Computed values

Ca3NiIn3Si2 (space group P-62m); r²SCAN; 3p-projected electron count per Si site in the occupied bands 3.6; mean energy of the filled silicon 3p states measured from the Fermi level -1.98 eV
Cd4 Mg2 Sr1 (space group I4/mmm); r²SCAN; ρλ product along the least favorable axis 20.5 ×10⁻¹⁶ Ω m²
O2 Sb2 Sr2 Te3 (space group C2/m); HSE; calculated smallest direct band-gap energy E<sub>g</sub>,dir 0.96 eV; calculated band gap including spin-orbit coupling 0.50 eV; calculated direct gap E<sub>g</sub>,dir with spin-orbit coupling included 0.78 eV
F8 Mg2 Sn1 Zn1 (space group Cmmm); r2SCAN shifted to the HSE06 gap; refractive index in the long-wavelength limit 1.60; optical permittivity ε<sub>opt</sub> 2.55; real refractive index (589 nm) 1.62; Δn (long-wavelength limit) 0.028; birefringence Δn at 589 nm 0.029; Abbe number 29
Cu1 Ni1 Sn1 Y1 (space group F-43m); r²SCAN; Drude plasma frequency 3.83 eV; root-mean-square Fermi velocity 5.05 ×10⁵ m/s; ρ<sub>0λ</sub> product 17.4 ×10⁻¹⁶ Ω m²
Er1 P2 Se6 Tl1 (space group P2<sub>1</sub>); r2SCAN+rVV10 (remark: 4f levels left out); calculated smallest direct band-gap energy E<sub>g</sub>,dir 1.85 eV; calculated band gap including spin-orbit coupling 1.63 eV; calculated direct gap E<sub>g</sub>,dir with spin-orbit coupling included 1.83 eV [experimental value: band gap = 2.13 eV (powder, diffuse reflectance)]
Y2NBrCl2 (space group C2/m); HSE; calculated bandgap energy 2.99 eV
RbPaSnS4 (space group Imma); HSE; calculated smallest direct band-gap energy E<sub>g</sub>,dir 1.64 eV; calculated band gap including spin-orbit coupling 1.34 eV; calculated direct gap E<sub>g</sub>,dir with spin-orbit coupling included 1.45 eV
As1 Ni1 Zr1 (space group P6<sub>3</sub>/mmc); r²SCAN; average volume per atom 16.0 Å³ per atom
As2 Ba3 Sb2 Zn2 (space group C2/m); r2SCAN+rVV10; total solar absorptance of an opaque surface 65 %; visible transmittance T<sub>vis</sub> at a film thickness of 10 nm 33 %; width of the hyperbolic region 0.27 eV; mean interband ε″ (800–2500 nm) 1.8
Ca2AlTiO6 (space group P21/c); r²SCAN; calculated bandgap energy 0.00 eV
Cu1 Mg3 S8 Sn2 (space group Imm2); r²SCAN; average net Bader charge per Cu atom 0.71 e; average net Bader charge per Mg atom 1.69 e; average net Bader charge per Sn atom 1.70 e; average net Bader charge per S atom -1.15 e
Hf1 O5 Te1 (space group C2/c); r²SCAN; average Bader volume per Hf atom 10.0 Å^3; average Bader volume per Te atom 8.3 Å^3; average Bader volume per O atom 13.8 Å^3
HfZn4 (space group Imma); r²SCAN; width of the hyperbolic region 0.00 eV; mean interband ε″ (800–2500 nm) 34
Ir3 Mg2 Zr2 (space group R-3m); r²SCAN; ρλ product along the least favorable axis 21.2 ×10⁻¹⁶ Ω m²
B2 TaMo; r²SCAN; ε<sub>2</sub>^inter(3 eV) 19; ε<sub>2</sub>^inter(5 eV) 18
P4 Pu3 U1 (space group Pm-3m); r²SCAN; 6d-projected electron count per U site in the occupied bands 2.6; 5f-projected electron count per U site in the occupied bands 2.8; mean energy of the filled uranium 5f states measured from the Fermi level -0.62 eV; 6d-projected electron count per Pu site in the occupied bands 2.4; 5f-projected electron count per Pu site in the occupied bands 5.2; mean energy of the filled plutonium 5f states measured from the Fermi level -1.16 eV
Ga4 Sn1 (space group C2/m); r²SCAN; 5p-projected electron count per Sn site in the occupied bands 2.0; mean energy of the filled tin 5p states measured from the Fermi level -3.32 eV
Am1 N3 P1 (space group C222<sub>1</sub>); r²SCAN; 2p-projected electron count per N site in the occupied bands 4.1; mean energy of the filled nitrogen 2p states measured from the Fermi level -3.46 eV
Au1 Ru2 Zr3 (space group P4/mmm); r²SCAN; average Bader volume per Zr atom 13.6 Å^3; average Bader volume per Ru atom 22.0 Å^3; average Bader volume per Au atom 24.5 Å^3
Li2 Mg8 Ni1 (space group C2/m); r²SCAN; bare Drude plasma energy 5.75 eV; lowest principal unscreened plasma frequency 5.47 eV; lowest plasmon frequency 11.12 eV; plasmonic quality factor −ε<sub>1</sub>/ε<sub>2</sub> at 633 nm 0.98; total solar absorptance of an opaque surface 24 %; visible transmittance T<sub>vis</sub> at a film thickness of 10 nm 18 %
S2 Te1 Y2 (space group Immm); r2SCAN+rVV10; effective mass of electrons 0.50 mₑ
Ni4 Rh1 Y1 (space group F-43m); r²SCAN; shortest Ni–Ni distance 2.39 Å; d<sub>NN</sub>(Ni–Rh) 2.84 Å; d<sub>NN</sub>(Y–Ni) 2.84 Å
As1 P3 Y4 (space group Cmmm); r²SCAN; principal component of the electric field gradient at the arsenic site 0.20 ×10²¹ V/m²; (V<sub>xx</sub> − V<sub>yy</sub>)/V<sub>zz</sub> at the As site 0.18; size of the As NMR quadrupolar coupling C<sub>Q</sub> 1.54 MHz; frequency of the uppermost As NQR line 0.773 MHz